Sr$_{3}$AsBi (Pm-3m, cubic) / PBE+D3(BJ) / atomic volume: 40 Å^3/atom
Cr$_{2}$SO$_{4}$F$_{2}$ (C2/c, monoclinic) / PBE+U / atomic volume: 13 Å^3/atom
Rh$_{3}$OsB$_{8}$ (Amm2, orthorhombic) / SevenNet-l3i5 (machine-learned potential) / atomic volume: 9 Å^3/atom
In$_{2}$W$_{2}$PSi (Amm2, orthorhombic) / PBE+D3(BJ) / atomic volume: 18 Å^3/atom
wurtzite AlP, at 2 GPa / GFN1-xTB (tight binding) / atomic volume: 21 Å^3/atom
InScY$_{6}$N$_{8}$ (P2/m, monoclinic), +1% biaxial strain in the (001) plane / optB88-vdW / atomic volume: 14 Å^3/atom
VSi$_{2}$ (I4/mmm, tetragonal) / PBEsol / atomic volume: 12 Å^3/atom; vs measured: VSi2 (P6422): volume 12.82 Å³/atom (diffraction)
β′-RuNb / PBEsol / atomic volume: 16 Å^3/atom; vs measured: volume 15.21 Å³/atom (diffraction)
ReYSi (P4/nmm, tetragonal) / PBE / atomic volume: 19 Å^3/atom
NiCoFe (Amm2, orthorhombic), +1.5% biaxial strain in the (001) plane / EAM (force field) / atomic volume: 11 Å^3/atom
AlIn$_{2}$N$_{3}$ (I-4m2, tetragonal) / revTPSS / atomic volume: 14 Å^3/atom
GaInO$_{3}$ (R32, rhombohedral) / RPBE / atomic volume: 12 Å^3/atom; vs measured: GaInO3 (P63/mmc): volume 11.42 Å³/atom (diffraction)
NbO$_{2}$ (I4$_{1}$/amd, tetragonal), -0.5% biaxial strain in the (001) plane / r2SCAN / atomic volume: 12 Å^3/atom; vs measured: unstrained NbO2 (I41/a): volume 11.72 Å³/atom (diffraction)
Ti2C (R-3m), -1.5% biaxial strain in the (10-10) plane / GFN1-xTB (tight binding) / atomic volume: 13 Å^3/atom
Pb4SeSTe2 (P4/mmm) / GFN1-xTB (tight binding) / atomic volume: 28 Å^3/atom
NiCuAl2 (P4/mmm) / PBE / atomic volume: 13 Å^3/atom
ordered Cd$_{3}$P$_{1.5}$As$_{0.5}$ (R-3m, rhombohedral) / PBEsol / atomic volume: 24 Å^3/atom
Ba2NCl (R-3m) / PBE / atomic volume: 29 Å^3/atom
D022 Ni$_{3}$V, at 6 GPa / PET-OMat-S (machine-learned potential) / atomic volume: 11 Å^3/atom; vs measured: Ni3V (I4/mmm) at ambient pressure: volume 11.14 Å³/atom (diffraction)
Mn$_{6}$SbFeO$_{12}$ (Cm, monoclinic) / PBE+U / atomic volume: 11 Å^3/atom
Mn$_{2}$La$_{2}$I (P-6m2, hexagonal) / PBE / atomic volume: 26 Å^3/atom
Nb$_{2}$LiNaO$_{6}$ (R3, rhombohedral), at 12 GPa / PET-OMAD-S+D3(BJ) (machine-learned potential) / atomic volume: 10 Å^3/atom
ordered GaP$_{0.6}$As$_{0.4}$ (Imm2, orthorhombic) / GFN1-xTB (tight binding) / atomic volume: 23 Å^3/atom
MoW$_{2}$GeSi$_{5}$ (Cm, monoclinic), -3% uniaxial strain along [001] / SevenNet-0 (machine-learned potential) / atomic volume: 14 Å^3/atom